Task: estimate the r²SCAN+D3(BJ)-ATM result for Bi2LaLi3 (space group P-3m1, no. 164) ((0001) in-plane biaxial strain of +2%).
Answer: V/N 24.8 Å^3/atom
Experiment gives unstrained Bi2LaLi3 (P-3m1) a volume of 24.06 Å³/atom (200 K, diffraction).

Task: estimate the GGA-PBEsol result for ordered Ge0.3Si0.7 (space group Imm2, no. 44) ((001) in-plane biaxial strain of +0.8%).
Answer: strain energy Es 1.290 meV atom⁻¹ and mean in-plane stress σ∥ (positive = tensile) 1.231 GPa